Calculated properties

- ZrSn3S8, sheet: LDA ionisation energy 6.79 eV
- NaLaRu2O6 [I-42m]: PBE E$_{f}$ -1.67 eV/atom
- Heusler AuCuZn$_{2}$: revPBE atomic volume 15.1 Å3/atom [experiment: volume 14.26 Å³/atom (diffraction)]
- HgZnS2 [P63mc], +2.4% uniaxial strain along [11-20], other dimensions held: WC calculated E$_{g}$^dir 0.428 eV